Calculated properties

rock-salt LaTe in Fm-3m by r²SCAN+rVV10 => modulus of elasticity in shear 24 GPa, modulus of elasticity in tension 64 GPa
α-PbO2-type TiO<sub>2</sub> by r²SCANh => calculated minimum vertical gap between the valence and conduction bands 3.98 eV, density ρ 4.37 g/cm^3, decomposition energy ΔE<sub>d</sub> (compound minus competing phases) 9 meV per atom; vs measured: density = 4.37 g/cm³ (srilankite); TiO2 (anatase, I41/amd): smallest direct gap = 3.5 eV
AgCuHgSnTe<sub>4</sub> in I-4 by r²SCAN+rVV10 => formation energy from the elements -0.15 eV atom⁻¹
MgInGaO<sub>4</sub> in R3m by r²SCAN => density ρ 5.58 g/cm^3, decomposition energy ΔE<sub>d</sub> (compound minus competing phases) 30 meV per atom, cohesive energy 4.87 eV atom⁻¹
MnRhAs in P-62m by r²SCAN => B<sub>0</sub> 147 GPa; vs measured: bulk modulus = 117.2 GPa (high-pressure X-ray diffraction)
ilmenite NaBiO<sub>3</sub> by r²SCAN+U, at 300 K with vibrations => V(300 K) from r2SCAN+U including phonons 14.59 Å^3/atom; vs measured: volume = 14.30 Å³/atom (diffraction)
Fe<sub>5</sub>O(PO<sub>4</sub>)<sub>3</sub> in P2<sub>1</sub>/m by r²SCAN+U => largest local moment 3.90 μB, magnetisation μ<sub>0M</sub> 0.00 T, energy by which FM order is favored over the best competing order -18 meV per magnetic atom
GaAlSb<sub>2</sub> in R3m by r²SCAN+rVV10 => V/N 28.9 Å^3/atom